In2Te5(II) (C2/c): calculated and measured properties

Volume: experiment: 35.19 Å³/atom (diffraction) | calculated: r2SCAN+rVV10 34.94 Å³/atom; r2SCAN+D3(BJ) 35.06 Å³/atom; PET-MAD-S 1.6+D3(BJ) (machine-learned potential) 34.36 Å³/atom; rVV10 35.8 Å³/atom